Simulation summary

TiSn2O4 (Pbam) / r2SCAN+rVV10 / average volume per atom: 15.1 Å³/atom
Ba4Pt2Si (I-42d) / r2SCAN+rVV10 / average volume per atom: 32.7 Å³/atom
CeInNSe2 (R-3m) / r2SCAN / average volume per atom: 22.7 Å³/atom
Sr2Br3F13 (P-1) / PBE0 / average volume per atom: 20.4 Å³/atom
Na2BaO (I4/mmm) / r2SCAN / average volume per atom: 29.2 Å³/atom
Cu4CdZnP16 (P-1) / r2SCAN+rVV10 / average volume per atom: 17.4 Å³/atom
Na3NbO4 (sodium orthoniobate) (P2/c) / r2SCAN+rVV10 / average volume per atom: 11.9 Å³/atom [experimental value: Na3NbO4 (C2/m): volume 12.16 Å³/atom (20 K, diffraction)]
CaCo4Sn2Sb10 (P1) / r2SCAN+rVV10 / average volume per atom: 22.0 Å³/atom
TiSnF6 (C2) / PBEsol / average volume per atom: 15.3 Å³/atom
LiBAs (P-3m1) / r2SCAN / average volume per atom: 13.9 Å³/atom
LiNiF3 (R-3c) / r2SCAN / average volume per atom: 10.3 Å³/atom
HgPt2O6 (Pnnm) / r2SCAN / average volume per atom: 11.5 Å³/atom
LiAg6Au (P4/mmm) / r2SCAN / average volume per atom: 16.9 Å³/atom
BaZnGa (P-6m2) / r2SCAN / average volume per atom: 28.6 Å³/atom
ilmenite-type nickel titanate / r2SCAN+U / average volume per atom: 10.1 Å³/atom [experimental value: volume 10.08 Å³/atom (diffraction)]
NiGeTe (P213) / r2SCAN / average volume per atom: 18.6 Å³/atom